Calculated properties

Measurements on CsCl (Fm-3m) at ambient pressure find a volume of 43.24 Å³/atom (diffraction). At the PET-OMat-S (machine-learned potential) level, rock-salt cesium chloride (Fm-3m, No. 225) (at a pressure of 2 GPa) shows a cell volume per atom of 39 Å^3/atom. According to HSE06@PBE, Al2Ga3InN6 (P3m1, No. 156) (-1.2% equibiaxial strain in (0001)) has a calculated smallest direct gap of 1.923 eV. According to DFT-PBE, Cd3Cu3P4 (P-42m) (at 6 GPa) has a volume change of -6.906 %. According to DFT-PBEsol, AlGa2ScO6 (R3, No. 146) (-1.5% equibiaxial strain in (0001)) has a strain-induced change in total energy of 6.752 meV per atom and a mean in-plane normal stress in the tension-positive convention of -7.117 GPa. At the PET-OMat-S (machine-learned potential) level, PtOS (P4/nmm) (on the lattice of ZrOS) (remark: without LO-TO splitting) shows a highest Γ-point phonon frequency of 355 cm^-1. At the PBE+rVV10L level, WSeTe (P3m1, No. 156) (-2.4% equibiaxial strain in (0001)) shows a strain-induced change in total energy of 16.72 meV per atom and a mean in-plane normal stress in the tension-positive convention of -4.964 GPa. At the HSE06@PBE level, SnGe2SiO8 (C2/m) (+1% uniaxial strain along [001]) shows a calculated electronic band gap of 3.7 eV. According to DFT-PBE, LaCsS2 (R-3m, No. 166) (+2% equibiaxial strain in (0001)) has a strain-induced change in total energy of 5.620 meV per atom and a mean in-plane normal stress in the tension-positive convention of 1.471 GPa. At the DFT-PBE level, Fe2YBGe (Cmcm, No. 63) shows a formation energy per atom of -0.4 eV/atom. As measured, SrS (Fm-3m) has a static permittivity of 9.4. According to DFT-PBE, rock-salt strontium sulfide (Fm-3m, No. 225) has a total (electronic + ionic) dielectric constant of 12. At the MACE-MPA-0 (machine-learned potential) level, CuMg3O4 (Pm-3m, No. 221) shows a shear modulus (VRH average) of 97.94 GPa, an aggregate Young's modulus Y (VRH) of 244.4 GPa, a single-crystal elastic constant C11 of 268.7 GPa, a single-crystal elastic constant C12 of 108.0 GPa, a single-crystal elastic constant C44 of 111.8 GPa and a VRH Poisson's ratio of 0.248. At the DFT-PBE level, hexagonal indium nitride shows a lowest ω_opt(Γ) (< 0 if imaginary) of 83.92 cm^-1. At the rVV10 level, alpha-MoCl3 (C2/m) (-3.6% biaxial strain in the (001) plane, other dimensions held) shows a largest local magnetic moment (spin contribution) of 1.160 Bohr magnetons, a strain-induced change in total energy of 19.91 meV per atom and a mean in-plane normal stress in the tension-positive convention of -4.238 GPa. According to PET-OMat-S (machine-learned potential), Mo2Nb3TaC3 (P3m1, No. 156) has a lowest ω_opt(Γ) (< 0 if imaginary) of 50.74 cm^-1. According to DFT-PBEsol, tetragonal strontium hafnate (I4/mcm, No. 140) has a lowest ω_opt(Γ) (< 0 if imaginary) of -71.10 cm^-1, an average high-frequency dielectric constant of 4.444, a polarization-averaged long-wavelength refractive index of 2.108 and a double refraction (ne − no) of 0.033. At the DFT-PBEsol level, a 2D sheet of HfW2S3Se3 (remark: doubtful) shows an EA of 5.3 eV. Experimentally, Si0.2Ge0.8 (hexagonal (lonsdaleite, 2H) random alloy, P63/mmc) has a band gap of 0.57 eV (nanostructure, 4 K, photoluminescence). According to GFN1-xTB (tight binding), Ge4Si (Imma) (-1.5% biaxial strain in the (001) plane) (remark: doubtful: the gap is so narrow that the bands may be crossed or inverted) has a calculated smallest direct gap of 0.041 eV. According to DFT-r2SCAN, ordered Ta0.25Nb0.75C (Imm2, No. 44) has a formation energy per atom of -0.3 eV/atom. According to PET-OMat-S (machine-learned potential), ordered W0.75Mo0.25B2 (P3m1, No. 156) ([11-20]–[1-100] shear strain: +1.12%) has a strain-induced change in total energy of 0.806 meV per atom and a shear stress τ of 2.494 GPa. At the DFT-PBEsol level, InGaN2 (P3m1) shows a cell length a of 3.354 Å, a cell parameter along the c axis of 5.500 Å, a calculated density of 6.587 g/cc and an average nearest-neighbor distance of 1.993 Å. According to PET-OMat-S (machine-learned potential), AgMo (Cmmm, No. 65) (-2.4% biaxial strain in (100), no Poisson relaxation) has a strain-induced change in total energy of 19.92 meV per atom and a mean in-plane normal stress in the tension-positive convention of -8.366 GPa. According to PET-MAD-S 1.6 (machine-learned potential), TlInTe (Pnma, No. 62) (remark: doubtful: it relaxed to a cell whose proportions differ from the given one's by over 8%) has a formation energy per atom of -0.3 eV/atom. At the MACE-MPA-0+D3(BJ) (machine-learned potential) level, AlGa2LuS6 (R3, No. 146) (+4.5% biaxial strain in (0001), no Poisson relaxation) shows a strain-induced change in total energy of 42.22 meV per atom and a mean in-plane normal stress in the tension-positive convention of 6.354 GPa. At the DFT (LDA) level, a 2D sheet of ReCu2Br6 shows an EA of 5.6 eV. At the DFT-PBEsol level, Ge3SSe2 (P-3m1, No. 164) (at a pressure of 3 GPa) shows a cell length a of 3.826 Å, a cell parameter along the c axis of 9.362 Å, a calculated density of 5.707 g/cc, an average nearest-neighbor distance of 2.691 Å and an avg. NN distance at the Ge site (6 neighbors) of 2.705 Å. At the PET-OMat-S (machine-learned potential) level, In8CuAu (C222, No. 21) (-3% equibiaxial strain in (001)) shows a cell volume per atom of 25 Å^3/atom. At the DFT-PBE level, NbTiC2 (P4/mmm, No. 123) shows a Debye temperature from elastic wave velocities of 854.8 K. At the DFT-PBEsol level, Sr4SbNbO8 (C2/m, No. 12) (remark: doubtful: it includes the strain energy of another functional's geometry) shows a formation energy per atom of -2.5 eV/atom. According to PET-OMat-S (machine-learned potential), Ru2Ir5Co5 (P3m1) (-0.75% biaxial strain in the (0001) plane) has a strain-induced change in total energy of 2.469 meV per atom and a mean in-plane normal stress in the tension-positive convention of -4.062 GPa. According to LAK, ZrHf5N6 (P-3m1, No. 164) has a density of states N(E) averaged over approximately EF ± 0.4 eV of 0.307 states/eV per atom. At the DFT-PBE level, W3H8 (Cmmm, No. 65) shows a calculated electronic band gap of 0.0 eV. At the rev-vdW-DF2 level, ordered W0.75Mo0.25S0.25Se1.75 (P3m1, No. 156) (+2% equibiaxial strain in (0001)) shows a me* of 0.46 m0.